| Formula | Space group | Case | Method | Remark | Result | observed |
|---|---|---|---|---|---|---|
| Br1 I2 P1 Zn3 | Pm | substitutional Ge impurity at the P site, 1 in 4 | HISS | - | calculated largest Eg near the Fermi energy 1.229 eV; calculated occupied-unoccupied gap 0.874 eV; net μ_spin per cell 1 μ_B; largest single-site spin moment (m_max) 0.211 μ_B | - |
| anti-bixbyite Mg3N2 | - | substitutional Se impurity at the Mg site, 1 in 24 | vdW-DF3-opt1 | - | calculated largest Eg near the Fermi energy 0.863 eV; calculated occupied-unoccupied gap 0.863 eV | undoped Mg3N2 (Ia-3): band gap 2.8 eV |
| rutile SnO2 | P42/mnm | Pd substituting for Sn, 12.5% Pd | DD-RSH-CAM | - | calculated largest Eg near the Fermi energy 4.536 eV; calculated occupied-unoccupied gap 4.536 eV | undoped SnO2 (P42/mnm): band gap 3.54 eV |
| Sn3PtS4Se4 | P1 | neutral Se vacancy (site 1 of 4), 24-atom cell | HSEsol | - | calculated largest Eg near the Fermi energy 1.182 eV; calculated occupied-unoccupied gap 1.182 eV | - |
| 1T-HfSe2 | - | - | LDA (VWN) | - | calculated largest Eg near the Fermi energy 0.363 eV; calculated occupied-unoccupied gap 0.363 eV | band gap 1.13 eV (CdI2 type, indirect, optical absorption) |
| ordered In0.75Ga0.25Se0.5S0.5 | Pm | - | r2SCAN+D3(BJ) | - | calculated largest Eg near the Fermi energy 1.065 eV; calculated occupied-unoccupied gap 1.065 eV | - |
| Li6 S2 Se1 | C2/m | - | DFT-r2SCAN | doubtful: the cell isn't fully relaxed | calculated largest Eg near the Fermi energy 3.649 eV; calculated occupied-unoccupied gap 3.649 eV | - |
| Cd1 Mg2 O6 Sn3 | Cm | - | HSE06+D3(BJ) | - | calculated largest Eg near the Fermi energy 2.543 eV; calculated occupied-unoccupied gap 2.543 eV | - |